Calculated properties

Calculations on a (110) film of NaBi (about 12 Å thick ({100} on the underlying cubic axes), with Ag for the outermost Na) with PBEsol yield a calculated band gap of 0.00 eV.
Experiment gives bulk SiO2 (phase not stated) a band gap of 9.0 eV (indirect). Calculations on the (100) surface of alpha-cristobalite SiO2 in P41212 (5.1 Å film) with HSE06 yield a calculated band gap of 7.42 eV.
With PBEsol+D3(BJ), we obtain for Al2GaAs2P(11-20) in P3m1 (5.9 Å film) a calculated band gap of 0.41 eV.
In experiments on bulk HfSe2 (P-3m1), the band gap is 1.1 eV. With PBE, we obtain for a 2D form of 1T-HfSe2 in P-3m1 (2 layers) a calculated band gap of 0.40 eV.
When bulk HfSiO4 (amorphous) is measured, the band gap is 6.0 eV. Calculations on HfSiO4(110) in F-43m (5.8 Å film) with PBE0@PBE yield a calculated band gap of 3.48 eV.
Calculations on GaIn3P2Sb2 in Fmm2 with r2SCAN (remark: doubtful: the gap is so narrow that the bands may be crossed or inverted) yield a calculated band gap of 0.11 eV.
When bulk HfO2 (phase not stated) is measured, the band gap is 5.68 eV (approximate value). With HSE06@PBE, we obtain for the (100) surface of HfO2 in Pca21 (5.2 Å film) (remark: doubtful: a label or description may not fit the structure that was computed) a calculated band gap of 5.92 eV.
In the lab, bulk MgGeO3 (Pbca) shows an optical gap of 5.68 eV (polycrystal, 295 K, diffuse reflectance). With PBE, we obtain for MgGeO3(001) in C2/m (22.9 Å film) a calculated band gap of 1.44 eV.